[PET-OMat-S (machine-learned potential)] ScLu3B8 (P6/mmm, No. 191): mean atomic volume = 11.0 Å³/atom
[DFT (PBEsol)] magnesium cyanamide (R-3m, No. 166) (remark: doubtful: two programs disagree under PBEsol): isotropic average of the lattice thermal conductivity tensor at room temperature = 22.66 W/m-K, phonon thermal conductivity κph in the plane normal to c at room temperature = 21.50 W/m-K, lattice thermal conductivity parallel to c (300 K) = 24.99 W/m-K, κl,avg (300 K, no isotope scattering) = 23.34 W/m-K
[DFT-LDA] Zn2Cd2Mg2TeSe5 (Pm, No. 6): calculated energy band gap = 0.63 eV
[DFT (PBEsol)] magnesium antimonide (P-3m1, No. 164), [0001] axis strained uniaxially by +1%: wavenumber of the lowest-lying optical phonon at the Brillouin zone centre (negative if imaginary) = 74.75 1/cm, isotropic average of the lattice thermal conductivity tensor at room temperature = 1.636 W/m-K, phonon thermal conductivity κph in the plane normal to c at room temperature = 1.527 W/m-K, κl,avg (300 K, no isotope scattering) = 1.644 W/m-K; vs expt.: Mg3Sb2 (P-3m1): thermal conductivity = 1.4 W/(m K) (300 K, lattice part, p-type, approximate); unstrained Mg3Sb2 (P-3m1): thermal conductivity = 1.55 W/(m K) (single crystal, in the basal plane, steady state below 300 K)
[HISS] Ba2AgCu (R3m), -3% biaxial strain in the (11-20) plane: near-Fermi-level density of states (DOS, window half-width ≈ 0.2 eV) = 0.599 states/eV per atom, Fermi-surface average of vF = 4.375 10⁵ m/s, strain energy Es = 6.811 meV atom⁻¹, mean in-plane normal stress in the tension-positive convention = -0.953 GPa
[DFT (PBEsol)] YRa2AsO6 (Fm-3m, No. 225): formation energy = -2.60 eV atom⁻¹
[HSE06 hybrid DFT] Zr2Pd2LiAg (Amm2): elastic-constant Debye temperature TD = 315.6 K
[r2SCAN meta-GGA] zinc-blende CdS (F-43m), +1% biaxial strain in the (111) plane: calculated lowest direct bandgap = 1.456 eV; vs expt.: unstrained CdS (sphalerite, F-43m): band gap = 2.42 eV (298 K)
[DD-r²SCANH] Mg2Zn2SeTe3 (Cm): calculated lowest direct bandgap = 2.703 eV
[PET-MAD-S 1.6 (machine-learned potential)] Sc2ZnGeN4 (I-4, No. 82): shear modulus (VRH average) = 59.85 GPa, polycrystalline Young's modulus (Hill) = 159.2 GPa, C11 = 202.5 GPa, C12 = 132.3 GPa, C13 = 133.4 GPa, C33 = 199.3 GPa
[r2SCAN meta-GGA] GaSrSb (P3m1, No. 156): mean atomic volume = 29.6 Å³/atom
[HSE06 hybrid DFT] AlBiS3 (P21/m, No. 11): calculated lowest direct bandgap = 2.173 eV, hole conductivity effective mass (directional harmonic mean) = 0.481 m_e